Q: What does DD-r²SCANH give for trigonal In3GaAl2N6 (No. 156)?
A: The calculated smallest valence-to-conduction band gap at the same k-point is 1.966 eV.

Q: What does HSE06+D3(BJ) give for monoclinic SeS2 (No. 5) ([010] axis strained uniaxially by +1%)?
A: The calculated smallest valence-to-conduction band gap at the same k-point is 2.812 eV.

Q: What does rev-vdW-DF2+U give for trigonal LaRhPoO6 (No. 149)?
A: The calculated smallest valence-to-conduction band gap at the same k-point is 1.046 eV.

Q: What does r2SCAN meta-GGA give for Cu2CdGeS4 (I-4) (on the lattice of Cu2ZnGeS4)?
A: The calculated smallest valence-to-conduction band gap at the same k-point is 1.060 eV.
Experimentally, unstrained Cu2CdGeS4 (Pmn21) has a band gap of 2.04 eV (powder, external quantum efficiency edge).

Task: estimate the HSE06 hybrid DFT result for CdHgZn2Se4 (P3m1) (+2.25% shear strain between [11-20] and [1-100]).
Answer: calculated smallest valence-to-conduction band gap at the same k-point 1.019 eV, strain energy 0.789 meV/atom and shear stress σs 0.428 GPa

Q: What does HSE06 hybrid DFT give for antifluorite Na2S (No. 225)?
A: The calculated smallest valence-to-conduction band gap at the same k-point is 3.474 eV.

Q: What does HSE06 hybrid DFT give for orthorhombic V2MoO8 (No. 35) ([010] axis strained uniaxially by -0.75%)?
A: The calculated smallest valence-to-conduction band gap at the same k-point is 2.690 eV.

Task: estimate the HSE12s result for MgBi2O6 (P-31m).
Answer: calculated smallest valence-to-conduction band gap at the same k-point 2.042 eV
Experimentally, MgBi2O6 (trirutile, P42/mnm) has a band gap of 1.66 eV (powder, UV-Vis diffuse reflectance).

Q: What does HSE06+D3 give for hexagonal GaTe (No. 194)?
A: The calculated smallest valence-to-conduction band gap at the same k-point is 1.495 eV.
In the lab, GaTe (P63/mmc) shows a smallest direct gap of 1.45 eV (film, optical transmission).

Q: What does DD-r²SCANH give for BeMgZn2S4 (P-42m) (-1% biaxial strain in the (100) plane)?
A: The calculated smallest valence-to-conduction band gap at the same k-point is 4.870 eV.

Q: What does HSE06 hybrid DFT give for Ag3VO4 (Imm2)?
A: The calculated smallest valence-to-conduction band gap at the same k-point is 1.594 eV.

Task: estimate the M08-SO result for RbK2H2F (I4/mmm) (-0.75% biaxial strain in the (001) plane).
Answer: calculated smallest valence-to-conduction band gap at the same k-point 6.807 eV